Ta4Pt in #2 by r2SCAN -> a 3.424 Å, lattice parameter b 5.317 Å, unit cell dimension c 5.319 Å, ρ 17.57 g/cm3, average nearest-neighbor distance 2.822 Å, mean interatomic distance between platinum and its 14 nearest neighbouring atoms 3.019 Å
cinnabar-phase cadmium telluride, Au substitutional on Cd (AuCd), 1 out of 12 by PBEsol (remark: doubtful) -> energy of substitution 1.03 eV
CoAgCu in #12, (100) facet, d_slab = 11.9 Å by PBEsol -> E_surf 1.75 J/m²
Cd3Zn2TeSe4 in Cm by r2SCAN+D3(BJ)-ATM -> V/N 26.9 Å3/atom
Ba3MnSn2O9 in #164, Pb substitutional on Sn (PbSn), 1 out of 4 by WC (remark: doubtful: it includes the strain energy of another functional's geometry) -> energy of substitution 2.78 eV
LaAuIn in #62, (110) facet, d_slab = 8.1 Å by PET-OMAD-S (machine-learned potential) -> E_surf 1.01 J/m²
WMo2Si6 in #69 by r2SCAN -> near-Fermi-level density of states (DOS, window half-width ≈ 0.2 eV) 0.066 states/eV per atom
InSnAu4Sb2Bi4 in #6 by PBEsol -> ρ 10.94 g/cm3, average nearest-neighbor distance 2.905 Å, a 8.200 Å, lattice parameter b 4.737 Å, unit cell dimension c 8.651 Å, β (conventional cell) 108.4 deg
CaIr4Si2 in #136 by HSE06 (remark: doubtful: it includes the strain energy of another functional's geometry) -> heat of formation -0.75 eV per atom
chalcopyrite-type CuPN2, Te substitutional on Cu (TeCu), 1 out of 8 by SevenNet-l3i5 (machine-learned potential) (remark: doubtful) -> energy of substitution 4.12 eV
In6P5As in #25, Ru substitutional on In (RuIn) (site 4 of 4), 1 out of 12 by MS-PBEl (remark: doubtful: it includes the strain energy of another functional's geometry) -> energy of substitution 1.80 eV
Ti4InSnC2 in #187 by PBEsol (remark: without LO-TO splitting) -> maximum zone-center phonon frequency (no LO-TO splitting) 639 cm⁻¹
HfTi3Al2 in #164, Nb substitutional on Hf (NbHf), 1 out of 6 by HSE06 (remark: doubtful: it includes the strain energy of another functional's geometry) -> energy of substitution -0.09 eV
BaTa6O16 in #38, P substitutional on O (PO) (site 10 of 10), x_P = 3.12% by HSE06 -> a 3.851 Å, lattice parameter b 10.25 Å, unit cell dimension c 15.67 Å, average distance from the dopant site to its 3 nearest neighbors 2.535 Å, change in cell volume per atom 2.880 %
Ca5PdAg4 in #123, (101) facet, d_slab = 7.1 Å by r2SCAN -> E_surf 0.74 J/m²
LaMn2Al2C in P4/mmm by LAK -> near-Fermi-level density of states (DOS, window half-width ≈ 0.4 eV) 0.445 states/eV per atom, near-EF spin polarization 19.06 %, maximum spin magnetic moment on a single atom 2.894 Bohr magnetons
YScAgCu in #99, (110) facet, d_slab = 7.2 Å by HSE06 -> WF 3.29 eV
Ba2Pd6CuP in #166, (11-20) facet, d_slab = 13.6 Å by r2SCAN -> average nearest-neighbor distance 2.497 Å, slab thickness between the outermost nuclei 12.70 Å, shortest interatomic distance d_min 2.263 Å
Sr3Ga8 in P-1, neutral Sr vacancy (14-fold site), 44-atom cell, Ga-rich by rev-vdW-DF2 (remark: doubtful: it includes the strain energy of another functional's geometry) -> E_form 1.27 eV
Pt4Ag5 in I4/mmm, Zn substituting for Pt, 1 in 12 by PBEsol (remark: doubtful) -> energy of substitution -1.07 eV
SrCaCu4O6 in Pmm2 by SevenNet-0 (machine-learned potential) -> elastic Debye temperature θD 335.8 K
ZrSiO4 in I41/amd by DD-r2SCANH -> calculated maximum gap around the Fermi energy 7.754 eV, calculated energy gap between occupied and unoccupied states 7.754 eV [experiment: band gap = 7.1 eV (estimate from synchrotron-excited luminescence spectra)]
NiTcBr6 in #162 by PBEsol+SOC -> largest single-atom μ_orb (magnitude) 0.056 Bohr magnetons
RbO2F2 in C2/m, (010) surface, 8.8 Å film by HSE06 (remark: doubtful: it includes the strain energy of another functional's geometry) -> E_surf -0.12 J/m²
Mg2Fe3P in #166 by LDA (remark: not the ground state) -> near-Fermi-level density of states (DOS, window half-width ≈ 0.4 eV) 0.895 states/eV per atom, near-EF spin polarization -32.32 %, maximum spin magnetic moment on a single atom 1.586 Bohr magnetons
Ba2LaTaO6 in #148, Ac substitutional on Ba (AcBa), 1 out of 8 by PBEsol -> energy of substitution 0.60 eV
CaPtAl2 in R3m, (11-20) surface, 10.8 Å film by PBEsol -> WF 3.95 eV
Y2Ir4CuP3 in #115 by PBEsol -> near-Fermi-level density of states (DOS, window half-width ≈ 0.4 eV) 0.354 states/eV per atom
β-zirconium monosilicide in #63, Ga substitutional on Si (GaSi), 1 out of 12 by HSE06 -> energy of substitution 0.34 eV
AuInTe2 in #4 by PBEsol -> GH 10.27 GPa, VRH-averaged elastic modulus E 28.45 GPa, ν (Hill average) 0.385, speed of sound (longitudinal, polycrystalline) 2.580 km/s, transverse acoustic velocity vT in polycrystalline form 1.115 km/s, elastic Debye temperature θD 122.8 K
D022 vanadium trialuminide, W substitutional on Al (W_Al) (site 2 of 2), x_W = 3.7% by r2SCAN -> near-Fermi-level density of states (DOS, window half-width ≈ 0.4 eV) 0.374 states/eV per atom
Ba4Ta2O9 in #176, Na substitutional on Ba (NaBa) (site 2 of 3), 1 out of 8 by MS0 (remark: doubtful: it includes the strain energy of another functional's geometry) -> energy of substitution 3.85 eV